BaSrMgTeO6 [F-43m] / r2SCANh / ΔH$_f$: -2.5 eV/atom
MnPd5H4 [Cmmm] / HSE06 hybrid DFT / computed VBM–CBM gap: 0.0 eV
Th2SbN2 [I4/mmm] / r2SCAN meta-GGA / rigidity modulus: 38 GPa / Young modulus: 97 GPa
strontium indium osmium oxide Sr$_2$InOsO$_6$ [P2$_1$/c, no. 14] / HSE06 hybrid DFT / computed E$_g$ (direct): 2.55 eV / density: 7.33 g cm⁻³
ordered Ta$_{0.5}$Nb$_{0.5}$O$_2$ [P2$_1$, no. 4] / r2SCAN meta-GGA / B$_0$: 242 GPa
Fe2TeO6 [P42/mnm] / r2SCAN+U / computed VBM–CBM gap: 2.2 eV
In$_2$GeSe$_4$ [C2/c, no. 15] / optB86b-vdW / ΔH$_f$: -0.4 eV/atom
zincblende zinc selenide / HSE06 hybrid DFT / bulk modulus calculated with the HSE06 hybrid functional: 62 GPa / shear modulus (HSE06): 29 GPa / Young's modulus E from the HSE06 hybrid functional: 76 GPa; vs observed: bulk modulus 61.8 GPa, shear modulus 28.9 GPa (polycrystal, ultrasonic pulse-echo overlap), Young's modulus 67.2 GPa (cubic)
C$_2$Te$_2$F$_6$ [P2$_1$/c, no. 14] / r2SCAN+D4 / density: 3.49 g cm⁻³ / formation energy with respect to competing phases: 405 meV atom⁻¹
Hg$_2$CdTe$_2$Se [Cmc2$_1$, no. 36] / HSE06 hybrid DFT / computed E$_g$ (direct): 0.42 eV / computed band gap with SOC: 0.19 eV
zirconium sulfide Zr$_2$S [Pnnm, no. 58], (310) face / GGA-PBEsol / surface formation energy: 1.6 J/m²
calcium lead telluride CaPbTe$_2$ [R-3m, no. 166] / r2SCAN+rVV10 / ΔH$_f$: -1.2 eV/atom
Fe-Zn compound Fe$_2$Zn$_3$ [I4/mmm, no. 139] / r2SCAN meta-GGA / maximum local magnetic moment: 2.77 μ_B / J$_s$: 0.93 T / unsigned degree of spin polarisation at E$_F$: 27 % / min(E$_{non}$-FM) − E$_{FM}$: 8 meV per magnetic atom
Mn-Fe compound Mn$_{17}$Fe$_{12}$ [I-43m, no. 217] / r2SCAN meta-GGA / ΔH$_f$: 0.1 eV/atom
Mg2Rh3Si [R-3m], (02-21) surface / r2SCAN meta-GGA / surface formation energy: 1.7 J/m²
Al$_4$B$_6$O$_{15}$ [R3, no. 146] / r2SCAN meta-GGA / net spin moment: 0.0 Bohr magnetons per atom